Calculations on intermetallic KInSn in F-43m with PBE yield a min. optical phonon freq. at Γ (imag. as negative) of 100.8 cm-1.

Calculations on MgCd2GeO4 in P3m1 with r2SCAN yield a computed band-gap energy of 0.00 eV.

Calculations on gallium selenide (GaSe) in P63/mmc (+2% biaxial strain in the (11-20) plane) with PBE yield a mean atomic volume of 22.2 Å^3/atom. In experiments on unstrained GaSe (P-6m2), the volume is 24.14 Å³/atom (diffraction).

With PBE+D3(BJ), we obtain for TiVS2Se2 in P2/m a formation enthalpy of -1.04 eV/atom.

Calculations on cesium yttrium gold chloride (Cs2YAuCl6) in Fm-3m with PBE yield a formation enthalpy of -1.75 eV/atom.

Calculations on a 2D slab of SSeV with PBEsol yield a DOS within ~0.2 eV of EF of 0.491 states/eV per atom, a spin polarisation of the electronic states near the Fermi level of -10.79 %, a mean 2D Young's modulus of 88.07 N/m and a maximum local spin moment of 0.726 Bohr magnetons.

With PBEsol, we obtain for intermetallic NiPt in Pm-3m a mean atomic volume of 12.7 Å^3/atom.

Calculations on CdPbSeTe in P3m1 with PBE yield a mean atomic volume of 39.2 Å^3/atom.

Calculations on barium manganese antimonide (BaMnSb2) in I4/mmm (at 0.5 GPa) with PBE+U yield a net spin moment of 0.00 μ_B/atom.

With rev-vdW-DF2, we obtain for lead zinc selenide (Pb2ZnSe3) in P3m1 a hole effective mass mh* harmonically averaged over directions of 0.510 mₑ.

With PBE, we obtain for GaInPSb in R3m (+4.5% shear strain between [0001] and [1-100]) a DOS within ~0.2 eV of EF of 0.161 states/eV per atom, a mean Fermi speed of 3.608 10⁵ m/s, an energy difference ΔE with respect to the unstrained lattice of 3.931 meV atom⁻¹ and a shear stress τ of 0.976 GPa.

Calculations on CaMgO2 in R-3m with rigid-ion Morse (force field) yield a mean atomic volume of 11.5 Å^3/atom.

With PW91, we obtain for Ta3Nb3As2P4 in Cm a DOS within ~0.4 eV of EF of 0.249 states/eV per atom.

Calculations on zirconium tantalum niobium nitride (ZrTaNb2N4) in P3m1 (+2.4% biaxial strain in the (0001) plane) with SevenNet-l3i5 (machine-learned potential) yield a mean atomic volume of 11.4 Å^3/atom.

Calculations on AsGa4N3 in Pmm2 (+0.75% shear strain between [010] and [100]) with PET-OMat-S (machine-learned potential) yield an energy difference ΔE with respect to the unstrained lattice of 0.149 meV atom⁻¹ and a shear stress τ of 0.414 GPa.

Calculations on W6AlSiC4 in P-6m2 with r2SCAN (remark: doubtful: it includes the strain energy of another functional's geometry) yield a formation enthalpy of 0.17 eV/atom.